Computed values

With r2SCAN, we obtain for SnSe2 (Pa-3) a ρ_calc of 6.11 g cm⁻³, a ΔE vs. competing phases of 259 meV atom⁻¹, a cohesive energy of the solid of 2.94 eV per atom and a density of states at the Fermi level of 0.45 per eV per atom. As measured, SnSe2 (P-3m1) has a cohesive energy of 3.03 eV per atom (heats of formation). As measured, SnSe2 (trigonal, P-3m1) has a density of 6.01 g/cm³.
Calculations on CuAu-ordered CuAlS2 with r2SCAN yield a calculated min. direct gap of 1.97 eV. When CuAlS2 (chalcopyrite, I-42d) is measured, the band gap is 3.49 eV (300 K, direct, electroreflectance).
With HSE06, we obtain for monoclinic Ba2TiO4 a formation energy of -3.1 eV per atom. In experiments on it, the formation enthalpy is -2243 kJ/mol.
Calculations on hexagonal Cu1 Ge1 Ho1 (P63mc, no. 186) with phonons alone in r²SCAN, at 300 K yield a r2SCAN electron mean free path at 300 K of 20.3 nm.
Calculations on Ag6(TeO6)(O2) (R-3) with r2SCAN yield a maximum atomic magnetic moment μ_max of 0.34 Bohr magnetons, a saturation magnetisation μ_0M_s of 0.00 T and an energy gain of the FM state over the most stable alternative spin configuration of -13 meV per magnetic atom.
With HSE06, we obtain for hexagonal Ba1 Ga2 O4 (P63, no. 173) a calculated band gap of 4.8 eV.
Calculations on tetragonal Cu1 In1 Mg1 Te3 (I-42d, no. 122) with r2SCAN yield a ρ_calc of 5.15 g cm⁻³, a ΔE vs. competing phases of 16 meV atom⁻¹ and a cohesive energy of the solid of 3.05 eV per atom.
With strained cells' stresses (r²SCAN), we obtain for skutterudite Rh2Ge3S3 a P-wave modulus (AMSET input) of 224 GPa.
Calculations on Mg2Ni3Zn (R-3m) with r2SCAN yield a formation energy of -0.2 eV per atom.
With DD-r²SCANH with spin-orbit coupling, we obtain for tetragonal Hf1 O2 (P42/nmc, no. 137) a calculated band gap of 7.2 eV. In the lab, Hf1 O2 (monoclinic, P21/c) shows a band gap of 6.0 eV (approximate).
With HSE06, we obtain for orthorhombic Ca1 N2 Sn1 (Pna21, no. 33) a calculated min. direct gap of 2.47 eV. As measured, Ca1 N2 Sn1 (R-3m) has a band gap of 2.3 eV (UV-vis diffuse reflectance).
With r²SCAN+rVV10, we obtain for Rh3In2S2 (R-3m) a plasma energy along the a direction of 3.11 eV, a Drude plasma frequency for E ∥ b of 3.11 eV, a plasma frequency ωp along c of 3.08 eV and a ħω_p (largest principal component) of 3.11 eV.
With r2SCAN, we obtain for monoclinic Ba2 O3 Zn1 (C2/c, no. 15) a formation energy of -2.5 eV per atom.
With r²SCAN+rVV10, we obtain for tetragonal ordered Mg0.8Zn0.2Se (I-4, no. 82) a formation energy of -1.3 eV per atom.
Calculations on monoclinic Li1 O6 Ti3 (C2/c, no. 15) with r2SCAN yield a ρ_calc of 3.87 g cm⁻³, a ΔE vs. competing phases of 25 meV atom⁻¹, a cohesive energy of the solid of 6.41 eV per atom and a density of states at the Fermi level of 0.30 per eV per atom.
Calculations on rhombohedral Al2 Ba1 O7 Sb2 (R32, no. 155) with r²SCAN+rVV10 yield a calculated band gap of 3.7 eV.